Si2GeO6 (space group C2), +3.6% biaxial strain in the (001) plane
functional: PBE+D3
theoretical minimum direct energy gap: 4.656 eV

boron nitride (space group P-6m2)
functional: GFN1-xTB (tight binding)
volume per atom: 9 A^3/atom
experiment: BN (F-43m): volume = 5.91 Å³/atom (diffraction)